{"compound": "Zr2Zn", "space_group": "I4/mmm, no. 139", "method": "DFT-r2SCAN", "net spin moment [μB/atom]": 0.0}
{"compound": "BiCdO2I", "space_group": "P4mm, no. 99", "method": "r2SCAN+rVV10", "mean atomic volume [Å³ per atom]": 23}
{"compound": "HfIrGa", "space_group": "P-62m, no. 189", "method": "DFT-PBE", "mean atomic volume [Å³ per atom]": 17}
{"compound": "Li4CrReO6", "space_group": "C2", "method": "r2SCAN+rVV10", "ΔHf [eV/atom]": -2.2}
{"compound": "(H3O)Cl·H2O", "space_group": "Pm, no. 6", "method": "r2SCAN+rVV10", "ΔHf [eV/atom]": -1.0}
{"compound": "LiNi2O4", "space_group": "Imma", "method": "r2SCAN+U", "mass per unit volume [g/cm3]": 4.84, "formation energy with respect to competing phases [meV atom⁻¹]": -14}
{"compound": "Ba3PbHf2O9", "space_group": "P-3c1, no. 165", "system": "treated as non-magnetic", "method": "r2SCANh", "mean atomic volume [Å³ per atom]": 15}
{"compound": "GdAu", "space_group": "Pm-3m", "method": "DFT-r2SCAN", "net spin moment [μB/atom]": 0.0}
{"compound": "MnTiI4", "space_group": "P2/m, no. 10", "method": "r2SCANh", "r2SCANh band gap [eV]": 1.95, "r²SCANh direct–fundamental gap difference [eV]": 0.20}
{"compound": "Sc4Pt7Ga6", "space_group": "Im-3m, no. 229", "method": "DFT-PBEsol", "net spin moment [μB/atom]": 0.0}
{"compound": "chalcopyrite CuBS2", "method": "DFT-HSE06", "remark": "without LO-TO splitting", "highest phonon wavenumber at q = 0 (without LO–TO splitting) [cm⁻¹]": 689}
{"compound": "cubic Ba2BiTaO6", "space_group": "Fm-3m, no. 225", "method": "DFT-HSE06", "net spin moment [μB/atom]": 0.0}
{"compound": "NaRu2Ge2", "space_group": "I4/mmm", "method": "DFT-r2SCAN", "mass per unit volume [g/cm3]": 7.00, "formation energy with respect to competing phases [meV atom⁻¹]": 30, "cohesive energy of the solid [eV/atom]": 4.47, "DOS at EF [per eV per atom]": 0.69}
{"compound": "MgS2O7", "space_group": "P212121, no. 19", "method": "DFT-r2SCAN", "mean atomic volume [Å³ per atom]": 13}
{"compound": "Li3SnBi2", "space_group": "I41/amd", "method": "DFT-r2SCAN", "computed band gap Eg [eV]": 0.0}
{"compound": "YIr2P2", "space_group": "P4/nmm, no. 129", "method": "DFT-r2SCAN", "net spin moment [μB/atom]": 0.0}
{"compound": "DyMoO4Cl", "space_group": "C2/m, no. 12", "method": "DFT-r2SCAN", "remark": "4f levels left out", "computed band gap Eg [eV]": 3.0}
{"compound": "V4GeB4C", "space_group": "R3m", "method": "DFT-r2SCAN", "mean atomic volume [Å³ per atom]": 9}
{"compound": "PbPdO2", "space_group": "Imma, no. 74", "system": "treated as non-magnetic", "method": "DFT-PBE", "ΔHf [eV/atom]": -0.8}
{"compound": "BaAu2SnS4", "space_group": "C2221, no. 20", "method": "DFT-HSE06", "computed smallest valence-to-conduction band separation at the same k-point [eV]": 1.81}
{"compound": "LuPdIn", "space_group": "P-62m, no. 189", "method": "DFT-r2SCAN", "modulus of rigidity [GPa]": 32, "Young's modulus E [GPa]": 88}
{"compound": "LiHoS2", "space_group": "R-3m", "method": "DFT-PBE", "mass per unit volume [g/cm3]": 4.84, "formation energy with respect to competing phases [meV atom⁻¹]": -46}
{"compound": "K2LiCuF6", "space_group": "Fm-3m, no. 225", "method": "DFT-HSE06", "computed band gap Eg [eV]": 4.0}
{"compound": "RuReO4", "space_group": "C2/m", "method": "DFT-r2SCAN", "net spin moment [μB/atom]": 0.1}
{"compound": "MgTi2O4", "space_group": "Cmcm, no. 63", "method": "DFT-r2SCAN", "ΔHf [eV/atom]": -3.1}
{"compound": "Fe2SnI8", "space_group": "C2/m, no. 12", "method": "r2SCAN+rVV10", "mass per unit volume [g/cm3]": 4.66, "formation energy with respect to competing phases [meV atom⁻¹]": 11, "cohesive energy of the solid [eV/atom]": 2.63}
{"compound": "ZrFeSb", "space_group": "Pnma, no. 62", "system": "transition: Néel", "method": "PBE force theorem, mean field", "Néel temperature in the mean-field approximation (force theorem) [K]": 444}
{"compound": "KGaO2", "space_group": "Cmce, no. 64", "measured": "KGaO2 (Pbca): volume 15.07 Å³/atom (diffraction)", "method": "the learned potential PET-MAD, at its own relaxed structure and not DFT's", "volume after relaxation with a machine learning potential [Å³ per atom]": 16.21, "MLIP formation energy (MLIP-relaxed structures) [eV/atom]": -2.011, "ΔE_MLIP vs. competing phases (all phases MLIP-relaxed) [meV atom⁻¹]": 44}
{"compound": "Mg2Sc3SbO9", "space_group": "P3, no. 143", "method": "DFT-r2SCAN", "mean atomic volume [Å³ per atom]": 11}
{"compound": "Mo2Ni3Si", "space_group": "P63/mmc, no. 194", "method": "DFT-r2SCAN", "mass per unit volume [g/cm3]": 9.11, "formation energy with respect to competing phases [meV atom⁻¹]": -53, "cohesive energy of the solid [eV/atom]": 5.33, "DOS at EF [per eV per atom]": 0.71}
{"compound": "NaMo3O6", "space_group": "P21/m, no. 11", "method": "r2SCAN+rVV10", "ΔHf [eV/atom]": -2.1}
{"compound": "NaNi2AlO6", "space_group": "Cm, no. 8", "system": "treated as non-magnetic", "method": "r2SCAN+rVV10", "mean atomic volume [Å³ per atom]": 10}